Simulation summary

When the (10-10) surface of Y5Pd3 in P63/mcm is calculated with DFT (r2SCAN), the surface formation energy is 1.15 J/m2.

When Al<sub>8</sub>C<sub>3</sub>N<sub>4</sub> in Cm is calculated with DFT (r2SCAN), the atomic volume is 10.9 Å3/atom. Experimentally, Al8C3N4 (R-3m) has a volume of 10.93 Å³/atom (diffraction).

We ran DFT (r2SCAN) on ordered Cs<sub>0.75</sub>Rb<sub>0.25</sub>RaBiTeO<sub>6</sub> in P-42m and found that its E<sub>form</sub> is -1.75 eV per atom.

When MgV2O6 in P-3 is calculated with hybrid DFT (HSE06), the calculated bandgap is 4.06 eV.

When InGa3S5 in R32 is calculated with r²SCAN+rVV10, the E<sub>form</sub> is -0.71 eV per atom.

We ran DFT (r2SCAN) on the Cs15NaPd8I16Cl32(010) surface in Cm, monoclinic (remark: perhaps lowered by a distortion) and found that its surface formation energy is 0.37 J/m2.

When ordered Ni<sub>3</sub>Cd<sub>0.5</sub>Zn<sub>0.5</sub>B<sub>2</sub> in Cm is calculated with DFT (r2SCAN), the E<sub>form</sub> is -0.23 eV per atom.

We ran HSEsol on KSH in P2<sub>1</sub>/m and found that its E<sub>form</sub> is -0.86 eV per atom. When KSH (R-3m) is measured, the formation enthalpy is -63.2 kcal/mol (298 K).